Simulation summary

With r²SCAN, we obtain for a two-dimensional structure of Sb2Se3 (antimony(III) selenide) an E_vac − E_VBM of 5.6 eV.
Calculations on a (010)-oriented film of indium aluminum nitride (InAlN2) (about 12 Å thick (on the ordered crystal's own axes)) with GGA-PBEsol yield a conduction band minimum below the vacuum level of 4.2 eV.
With GGA-PBE, we obtain for a neutral Hg-on-Te antisite defect (Hg_Te) (next to 3 Cd and 1 Hg) in rhombohedral cadmium mercury telluride (CdHgTe2) (No. 160) (28-atom cell) an average outward movement of the atoms coordinating the defect site of 0.052 Å and a greatest distance moved by any host atom of 1.334 Å.
With r2SCAN+rVV10, we obtain for the (11-20) surface of MgSiO3 (R3c) (7.3 Å film) (remark: doubtful: it includes the strain energy of another functional's geometry) a γ_surf of 1.5 J/m2.
Calculations on a two-dimensional structure of orthorhombic MoSeTe (No. 51) (1 layer) with DFT-LDA yield a conduction band minimum below the vacuum level of 4.0 eV.
Calculations on a neutral P vacancy defect (Vac_P) in rhombohedral potassium zinc phosphide (K4ZnP2) (No. 166) (28-atom cell, from the pure elements) with MACE-MPA-0 (machine-learned potential) yield a formation enthalpy of 2.3 eV.
With GGA-PBE, we obtain for the hexagonal intermetallic CuZn3(0001) surface (No. 194) (8.6 Å film) a mean nearest-neighbour distance of 2.661 Å, a slab thickness d between the centres of the outermost atoms of 6.840 Å and a minimum nearest-neighbour distance of 2.625 Å.
With DFT-LDA, we obtain for a neutral Al vacancy defect (Vac_Al) in tetragonal Al2AsSb (No. 115) (32-atom cell, from the pure elements) (remark: doubtful: it includes the strain energy of another functional's geometry) a formation enthalpy of 3.3 eV.
Calculations on a P substitutional on As (P_As) in tetragonal MoAs (molybdenum monoarsenide) (No. 109) (under +0.5% of biaxial strain in the (001) plane, 25% P) with GGA-PBE yield a density of states within about 0.4 eV of the Fermi energy of 0.662 states/eV per atom.
With MACE-MPA-0 (machine-learned potential), we obtain for the (100) surface of CaMnSi (P4/nmm) (9.8 Å film) a γ_surf of 1.1 J/m2.
Calculations on a vanadium substitutional on W (site 1 of 2) in tetragonal strontium calcium tungsten oxide (SrCaW2O8) (No. 82) (1 in 4) with GGA-PBEsol yield a total spin moment per cell of 1 μB and a largest single-site spin moment (m_max) of 0.200 μB.
Calculations on the cubic intermetallic NbMo(110) surface (No. 221) (13.7 Å film) with RPBE yield a density of states within about 0.2 eV of the Fermi energy of 0.820 states/eV per atom.
Calculations on the (11-20) face of hexagonal titanium niobium molybdenum nitride (TiNb2MoN4) (No. 187) (4.4 Å film) with GGA-PBE yield a density of states within about 0.2 eV of the Fermi energy of 0.519 states/eV per atom.
Calculations on orthorhombic magnesium copper zinc oxide (MgCu2ZnO4) (No. 47) with DFT-LDA yield a ΔHf of -1.4 eV per atom.
Calculations on Ba substituting for Sr in SrAl2Si2 (P-3m1) (1 in 6) with GGA-PBE yield an a of 4.217 Å, a lattice parameter c of 7.498 Å, an avg. dopant–NN distance (6 neighbors) of 3.251 Å and a change in cell volume per atom of 1.334 %.
With DFT-LDA, we obtain for the (001) face of tetragonal LiAlO2 (lithium metaaluminate) (No. 92) (6.3 Å film) a conduction band minimum below the vacuum level of 2.8 eV.
Calculations on orthorhombic hafnium tantalum boride (HfTaB4) (No. 71) with GGA-PBEsol yield a density of states within about 0.4 eV of the Fermi energy of 0.226 states/eV per atom, an arithmetic mean of the Voigt and Reuss shear moduli of 238.4 GPa, a Young's modulus (Voigt–Reuss–Hill average) of 562.4 GPa, a maximum phonon frequency at Γ (simulation cell) of 825.4 1/cm, a Drude ħω_p (rms average over x, y and z) of 7.139 eV and a directionally averaged resistivity–mean free path product of 9.233 10⁻¹⁶ Ω m².
Calculations on monoclinic hafnium zirconium titanium silicide (HfZrTi2Si8) (No. 8) with GGA-PBE yield a density of states within about 0.4 eV of the Fermi energy of 0.270 states/eV per atom.
With r²SCAN, we obtain for O substituting for N (site 4 of 4) in Sn3N4 (P31c) (1 in 16) a calculated widest band gap in the vicinity of the Fermi level of 0.389 eV and a calculated occupied-unoccupied gap of 0.000 eV. In experiments on undoped Sn3N4 (γ, spinel, Fd-3m), the band gap is 1.55 eV.
Calculations on a sheet of SnCdSSe (R3m) (3 layers) with HSE06@PBE (remark: doubtful) yield a conduction band minimum below the vacuum level of 4.5 eV.
With r²SCAN, we obtain for chalcopyrite magnesium silicon arsenide an a of 5.911 Å and a lattice parameter c of 10.70 Å. In experiments on it, a = 5.908, c = 10.6 Å.
With DFT-LDA, we obtain for trigonal hafnium zirconium selenide (Hf2ZrSe6) (No. 162) (remark: doubtful: the gap is so narrow that the bands may be crossed or inverted) a calculated band gap Eg of 0.1 eV.
With GGA-PBE, we obtain for the gamma-cuprous chloride(110) surface (3.8 Å film) a conduction band minimum below the vacuum level of 3.4 eV.
Calculations on the (111) surface of bcc Fe (Im-3m) (5.6 Å film) with GGA-PBEsol yield a density of states within about 0.2 eV of the Fermi energy of 1.557 states/eV per atom, a spin polarization near the Fermi level of -1.45 % and a largest single-site spin moment (m_max) of 2.702 μB.
Calculations on a neutral Se-on-S antisite defect (Se_S) in hexagonal SSeZr (No. 187) (24-atom cell, from the pure elements) with PET-OMat-S (machine-learned potential) (remark: doubtful: it includes the strain energy of another functional's geometry) yield a formation enthalpy of 0.3 eV.
With PBE+D3(BJ), we obtain for a two-dimensional structure of monoclinic vanadium tin sulfide (VSnS4) (No. 10) (1 layer) a ΔHf of -0.6 eV per atom.
Calculations on Ti substituting for Nb in Hf2Ta3NbN6 (P-6m2) (1 in 4) with r²SCAN yield a density of states within about 0.4 eV of the Fermi energy of 0.268 states/eV per atom.
Calculations on tetragonal AsIn4P2Sb (No. 121) with MACE-MPA-0 (machine-learned potential) yield an elastic constant C44 of 30.14 GPa, a maximum phonon frequency at Γ (simulation cell) of 289.8 1/cm, an excess enthalpy over a mechanical mixture of I-42m In4P3Sb and I-42m In4As3Sb of 4.411 meV per atom, a Poisson's ratio (Voigt–Reuss–Hill average) of 0.326, an estimated Vickers hardness (empirical correlation) of 3.245 GPa and a longitudinal sound velocity vl (polycrystalline) of 4.058 km s⁻¹.
With GGA-PBEsol, we obtain for F substituting for O (site 1 of 10) in Ta3VO10 (Pm) (2.5% F) an a of 3.857 Å, a lattice constant b of 3.820 Å, a lattice parameter c of 12.70 Å, an avg. dopant–NN distance (2 neighbors) of 2.091 Å and a change in cell volume per atom of 0.313 %.
With GGA-PBEsol, we obtain for a Mg substitutional on In (Mg_In) (site 2 of 2) in trigonal indium gallium phosphide (In2GaP3) (No. 156) (1 in 8) a substitutional energy of 0.2 eV.
With PBE0@PBE, we obtain for the (11-20) surface of wurtzite CdS (P63mc) (8.4 Å film) a calculated lowest direct bandgap of 3.421 eV. In the lab, bulk CdS (P63mc) shows a band gap of 2.42 eV (bulk).
With r²SCAN, we obtain for orthorhombic WC (tungsten monocarbide) (No. 71) (under -1.5% of biaxial strain in the (110) plane) a density of states within about 0.4 eV of the Fermi energy of 0.482 states/eV per atom.